{"formula": "CaMgO₄", "sg": "P2₁/c, monoclinic", "xc": "DFT-PBEsol", "bulk elastic modulus [GPa]": 114}
{"formula": "Zr₂GeSi₃O₁₂", "sg": "P2, monoclinic", "xc": "DFT-PBEsol", "bulk elastic modulus [GPa]": 43}
{"formula": "Al₃InN₄", "sg": "P4̄3m, cubic", "xc": "PET-OMat-S (machine-learned potential)", "bulk elastic modulus [GPa]": 172}
{"formula": "WAlN₂", "sg": "P3m1, trigonal", "xc": "DFT-PBEsol", "bulk elastic modulus [GPa]": 255}
{"formula": "Zr₃C₂", "sg": "R3̄c, rhombohedral", "xc": "PET-OMAD-S (machine-learned potential)", "bulk elastic modulus [GPa]": 163}
{"formula": "Al₆Ga₂Te₃Se₅", "sg": "Pm, monoclinic", "xc": "MACE-MPA-0+D3(BJ) (machine-learned potential)", "bulk elastic modulus [GPa]": 30}
{"formula": "MgCdCl₄", "sg": "C2/m, monoclinic", "xc": "MACE-MPA-0+D3(BJ) (machine-learned potential)", "bulk elastic modulus [GPa]": 25}
{"formula": "Si7Ge", "sg": "P-43m", "xc": "PET-MAD-S 1.6 (machine-learned potential)", "bulk elastic modulus [GPa]": 85}
{"formula": "FeCoNi", "sg": "Imm2, orthorhombic", "xc": "MACE-MPA-0 (machine-learned potential)", "bulk elastic modulus [GPa]": 172, "experiment": "FeCoNi (alloy, Fm-3m): bulk modulus 177 GPa (from single-crystal sound velocities)"}
{"formula": "Mg6Te5Se", "sg": "P31m", "xc": "DFT-PBEsol", "bulk elastic modulus [GPa]": 38}
{"formula": "Cu₄Bi₃SbS₈", "sg": "Pm, monoclinic", "xc": "PET-OMAD-S (machine-learned potential)", "bulk elastic modulus [GPa]": 58}
{"formula": "Na₅Ag₃Se₄", "sg": "P4̄3m, cubic", "xc": "PET-MAD-S 1.6 (machine-learned potential)", "bulk elastic modulus [GPa]": 36}
{"formula": "TiNbCN", "sg": "P-6m2", "xc": "DFT-PBEsol", "bulk elastic modulus [GPa]": 243}
{"formula": "K₅BaSrSb₃", "sg": "I4̄m2, tetragonal", "xc": "PET-MAD-S 1.6 (machine-learned potential)", "bulk elastic modulus [GPa]": 16}
{"formula": "TiTaGe₂", "sg": "Amm2, orthorhombic", "xc": "PET-OMat-S (machine-learned potential)", "remark": "doubtful", "bulk elastic modulus [GPa]": 139}
{"formula": "Ga₂Al₂SiO₈", "sg": "Cm, monoclinic", "xc": "SevenNet-0 (machine-learned potential)", "bulk elastic modulus [GPa]": 167}
{"formula": "gamma-CuI", "xc": "MACE-MPA-0 (machine-learned potential)", "bulk elastic modulus [GPa]": 38, "experiment": "bulk modulus 36.6 GPa (powder, high-pressure neutron diffraction)"}
{"formula": "cubic BaSnO₃", "xc": "DFT-PBE", "bulk elastic modulus [GPa]": 128, "experiment": "bulk modulus 145.87 GPa (ceramic, 298 K, 95% dense, derived from measured E and G)"}
{"formula": "FeCoB", "sg": "Ima2, orthorhombic", "xc": "MACE-MPA-0 (machine-learned potential)", "bulk elastic modulus [GPa]": 239}
{"formula": "CdHgTe₂", "sg": "P4̄m2, tetragonal", "xc": "PET-MAD-S 1.6 (machine-learned potential)", "bulk elastic modulus [GPa]": 38}
{"formula": "HfZr₅N₄", "sg": "Pm, monoclinic", "xc": "PET-MAD-S 1.6 (machine-learned potential)", "bulk elastic modulus [GPa]": 147}
{"formula": "InAlO3", "sg": "R3", "xc": "SevenNet-0 (machine-learned potential)", "bulk elastic modulus [GPa]": 145}
{"formula": "Hg2Mg5ZnS4Te4", "sg": "P1", "xc": "MACE-MPA-0+D3(BJ) (machine-learned potential)", "bulk elastic modulus [GPa]": 40}
{"formula": "Sc₃In₂N₅", "sg": "Immm, orthorhombic", "xc": "MACE-MPA-0 (machine-learned potential)", "bulk elastic modulus [GPa]": 179}
{"formula": "Al₂In₂GaAs₅", "sg": "Pm, monoclinic", "xc": "PET-MAD-S 1.6+D3(BJ) (machine-learned potential)", "bulk elastic modulus [GPa]": 64}
{"formula": "InGaPAs", "sg": "Pmm2, orthorhombic", "xc": "DFT-PBEsol", "bulk elastic modulus [GPa]": 68}
{"formula": "AuInSn₂", "sg": "P4/mmm, tetragonal", "xc": "DFT-PBEsol", "bulk elastic modulus [GPa]": 60}
{"formula": "ScAlO3", "sg": "R3c", "xc": "rigid-ion Morse (force field)", "bulk elastic modulus [GPa]": 211, "experiment": "ScAlO3 (orthorhombic perovskite, Pnma): bulk modulus 218 GPa (298 K)"}
{"formula": "Y₄AsPS₃", "sg": "P6̄m2, hexagonal", "xc": "DFT (LDA)", "bulk elastic modulus [GPa]": 75}
{"formula": "Mg2In3GaO8", "sg": "R-3m", "xc": "SevenNet-l3i5 (machine-learned potential)", "bulk elastic modulus [GPa]": 137}
{"formula": "MgSn₂Br₆", "sg": "P3̄1m, trigonal", "xc": "DFT (LDA)", "bulk elastic modulus [GPa]": 37}
{"formula": "ZrSnS4", "sg": "P2/m", "xc": "PET-OMat-S+D3(BJ) (machine-learned potential)", "bulk elastic modulus [GPa]": 40}